| formula | space group | case | theory | remark | result | experimental value |
|---|---|---|---|---|---|---|
| RbYbS2 | P63/mmc | - | DD-PBE0 | 4f levels left out | theoretical direct gap E<sub>g</sub>,dir 4.544 eV | - |
| tetragonal MgF<sub>2</sub> | - | ε<sub>biax</sub> = -3% in the (001) plane, all other strains zero | HSE06@PBE | - | theoretical direct gap E<sub>g</sub>,dir 9.841 eV | unstrained MgF2 (P42/mnm): band gap 12.0 eV |
| C<sub>16</sub>H<sub>11</sub>IO | P1, #1 | - | DFT (LDA) | - | theoretical direct gap E<sub>g</sub>,dir 2.066 eV | - |
| Cd<sub>6</sub>MgZnS<sub>6</sub>Se<sub>2</sub> | Fmm2, #42 | - | M06-SX | - | theoretical direct gap E<sub>g</sub>,dir 2.221 eV | - |
| GeSiO<sub>4</sub> | Cmmm, #65 | - | mBJ | - | theoretical direct gap E<sub>g</sub>,dir 4.776 eV | - |
| GaSiSbN<sub>4</sub> | R3, #146 | - | DD-RSH-CAM | - | theoretical direct gap E<sub>g</sub>,dir 3.792 eV | - |
| Ge<sub>6</sub>H<sub>22</sub>N<sub>2</sub>O<sub>6</sub>P<sub>2</sub> | P2<sub>1</sub>/c, #14 | - | PBE0 | - | theoretical direct gap E<sub>g</sub>,dir 5.486 eV | - |
| C8H12N4 | P-1 | -2.4% uniaxial strain along [001] | r2SCAN+D3(BJ) | - | theoretical direct gap E<sub>g</sub>,dir 3.456 eV | - |
| SrLaInO<sub>4</sub> | I4mm, #107 | - | TPSS | - | theoretical direct gap E<sub>g</sub>,dir 3.730 eV | - |
| YGaO<sub>3</sub> | Pm-3m, #221 | - | LDA (VWN) | - | theoretical direct gap E<sub>g</sub>,dir 3.408 eV | - |
| NbReSe4 | - | sheet | rev-vdW-DF2 | - | theoretical direct gap E<sub>g</sub>,dir 1.276 eV | - |
| Cd5SeTe4 | I-4 | - | DFT (r2SCAN) | - | theoretical direct gap E<sub>g</sub>,dir 1.093 eV | Cd5SeTe4 (alloy, F-43m): band gap 1.43 eV (photoluminescence) |
| Pb<sub>4</sub>Mg<sub>2</sub>Se<sub>5</sub>Te | P-3m1, #164 | - | DD-RSH-CAM | - | theoretical direct gap E<sub>g</sub>,dir 0.831 eV | - |
| SOI<sub>2</sub> | P2<sub>1</sub>/c, #14 | under 1 GPa | HSE06+D3(BJ) | - | theoretical direct gap E<sub>g</sub>,dir 1.898 eV; hole effective mass m<sub>h</sub>* harmonically averaged over directions 0.748 m_0 | - |
| CrAl | Fd-3m, #227 | (110) in-plane biaxial strain of +1.5% | HISS | - | theoretical direct gap E<sub>g</sub>,dir 2.041 eV; maximum spin magnetic moment on a single atom 3.370 μ_B | - |
| Ag<sub>2</sub>CdSnTeS<sub>2</sub>Se | Cm, #8 | - | SCAN0 | - | theoretical direct gap E<sub>g</sub>,dir 1.556 eV | - |
| MgSc2ZrO6 | R3 | - | DSH | - | theoretical direct gap E<sub>g</sub>,dir 7.476 eV | - |
| Ca<sub>2</sub>GaSe<sub>4</sub> | P2<sub>1</sub>/c, #14 | with the lattice vectors of Ba<sub>2</sub>GaSe<sub>4</sub> | DD-r2SCANH | - | theoretical direct gap E<sub>g</sub>,dir 2.815 eV | - |
| CsAuSe<sub>2</sub> | P4/mbm, #127 | under 2 GPa | GW (G0W0@r2SCAN) | - | theoretical direct gap E<sub>g</sub>,dir 2.514 eV | - |
| Ba2LaNbO6 | C2/m | +3% shear strain between [010] and [100] | TPSS | - | theoretical direct gap E<sub>g</sub>,dir 3.366 eV | - |
| NiZnC4N4 | P42/mcm | at 3 GPa | hybrid DFT (HSE06) | - | theoretical direct gap E<sub>g</sub>,dir 5.295 eV | - |
| zinc-blende HgS | - | uniaxial strain ε = -2.4% along [111] | hybrid DFT (HSE06) | - | theoretical direct gap E<sub>g</sub>,dir 0.397 eV; E(ε) − E(0) 4.010 meV per atom; uniaxial stress (tension positive) -1.779 GPa | HgS (F-43m): optical gap 0.54 eV (film, absorption edge from transmission and reflection) |
| C<sub>4</sub>H<sub>5</sub>BrClN<sub>3</sub> | P-1, #2 | - | HSE06+D3 | - | theoretical direct gap E<sub>g</sub>,dir 3.546 eV | - |
| GeSi<sub>5</sub> | P3m1, #156 | - | DFT (LDA) | - | theoretical direct gap E<sub>g</sub>,dir 0.740 eV | - |